{"compound": "Zr2SiGeO8", "space_group": "I-4, No. 82", "method": "PBEsol", "average high-frequency dielectric constant": 4.758, "polarization-averaged long-wavelength refractive index": 2.181, "signed birefringence (nε − nω)": -0.037}
{"compound": "SiO2", "system": "(0001)-oriented slab, ca. 13 Å thick", "method": "r²SCAN+rVV10", "E_vac − E_CBM [eV]": 4.4}
{"compound": "SrHfSb2Te2", "space_group": "P4mm, No. 99", "system": "In substituting for Sb (In_Sb), on 1 of 8 sublattice sites", "method": "PBE", "energy of substitution [eV]": 0.3}
{"compound": "MgAu2Al", "space_group": "P63/mmc, No. 194", "system": "neutral Al vacancy (V_Al), supercell of 32 atoms", "method": "PBE", "mean outward NN displacement Δr around the defect [Å]": 0.014, "maximum change in position of a host atom [Å]": 0.088}
{"compound": "CsNaF2", "space_group": "R-3m, No. 166", "method": "PBE", "remark": "doubtful", "harmonic average of the effective mass of holes over crystal directions [m_0]": 2.279}
{"compound": "Ta3W4", "space_group": "R3", "system": "neutral W-on-Ta antisite, 35-atom cell, W-rich", "method": "PBE", "formation energy [eV]": -0.3}
{"compound": "wurtzite InAs", "space_group": "P63mc", "method": "PET-OMat-S (machine-learned potential)", "V/N [Å³ per atom]": 30, "experimental value": "InAs (F-43m): volume = 27.79 Å³/atom (diffraction)"}
{"compound": "Au3AgIn", "space_group": "P3m1", "method": "PET-OMat-S (machine-learned potential)", "remark": "without LO-TO splitting", "highest-frequency Γ mode without LO–TO splitting [1/cm]": 140}
{"compound": "rhombohedral Sb(11-20) surface", "space_group": "R-3m, No. 166", "system": "4.4 Å thick layer", "method": "r2SCAN", "surface formation energy [J/m^2]": 0.3}
{"compound": "Mn2AsPS6", "system": "2D sheet", "method": "PBEsol", "total magnetic moment per atom [μB per atom]": 0.4}
{"compound": "Hf3ZrS5Se3", "space_group": "Pm, No. 6", "system": "2D sheet, 2-layer slab", "method": "PET-MAD-S 1.6+D3(BJ) (machine-learned potential)", "cleaving energy [J/m^2]": 0.4}
{"compound": "HgMnO3", "space_group": "Pm-3m, No. 221", "system": "neutral Mn vacancy (V_Mn), supercell of 40 atoms", "method": "r2SCAN", "remark": "doubtful", "electronic DOS in a window of about ±0.4 eV centered on the Fermi energy [states/eV per atom]": 0.382, "spin polarization P close to the Fermi level [%]": 27.98}
{"compound": "GaAl2Sb3", "space_group": "P3m1, No. 156", "system": "neutral Sb antisite on the Al site (Sb_Al) (site 4 of 4), 36-atom host supercell, chemical potentials taken from the elemental phases", "method": "PBEsol", "remark": "doubtful", "formation energy [eV]": 1.6}
{"compound": "NaBiAsBr", "space_group": "R3m, No. 160", "method": "PBE+D3(BJ)", "me* [m_0]": 0.31}
{"compound": "CsLuS2", "space_group": "R-3m", "system": "(11-20) surface, 4.0 Å film", "method": "r2SCAN", "surface formation energy [J/m^2]": 0.4}
{"compound": "W2GeSi3", "space_group": "Cmmm, No. 65", "method": "PBE", "electronic DOS in a window of about ±0.4 eV centered on the Fermi energy [states/eV per atom]": 0.168}
{"compound": "SrGa2Al2", "space_group": "Imm2, No. 44", "method": "PBEsol", "length of lattice vector a [Å]": 4.368, "b lattice parameter [Å]": 4.457, "lattice constant c [Å]": 10.93, "mass per unit volume [g/cm^3]": 4.386, "average nearest-neighbor distance ⟨dNN⟩ [Å]": 2.740, "minimum distance between any two atoms [Å]": 2.542}
{"compound": "stannite Cu2CdSnSe4", "system": "neutral Sn vacancy (V_Sn), supercell of 32 atoms", "method": "PBEsol", "remark": "doubtful", "net spin magnetic moment per cell [Bohr magnetons]": 0.427, "largest local magnetic moment (spin contribution) [Bohr magnetons]": 0.022}
{"compound": "2H-ZnS(11-20) surface", "system": "3.8 Å thick layer", "method": "PBE", "remark": "doubtful: it includes the strain energy of another functional's geometry", "surface formation energy [J/m^2]": 0.4}
{"compound": "SnSi7", "space_group": "Pm", "system": "neutral Si vacancy (site 6 of 14), 32-atom cell, Sn-rich", "method": "PBE", "formation energy [eV]": 1.9}
{"compound": "TaNbN2", "space_group": "Imm2", "system": "(100) surface, 8.7 Å film", "method": "PBE", "electronic DOS in a window of about ±0.2 eV centered on the Fermi energy [states/eV per atom]": 0.515}
{"compound": "ScIn2Al3N6", "space_group": "P3m1, No. 156", "method": "PBE", "heat of formation [eV per atom]": -0.8}
{"compound": "Lu2InSbO6", "space_group": "R3", "method": "PBEsol", "heat of formation [eV per atom]": -2.5}
{"compound": "TiSiO4", "space_group": "P21, No. 4", "method": "PBEsol", "V/N [Å³ per atom]": 21}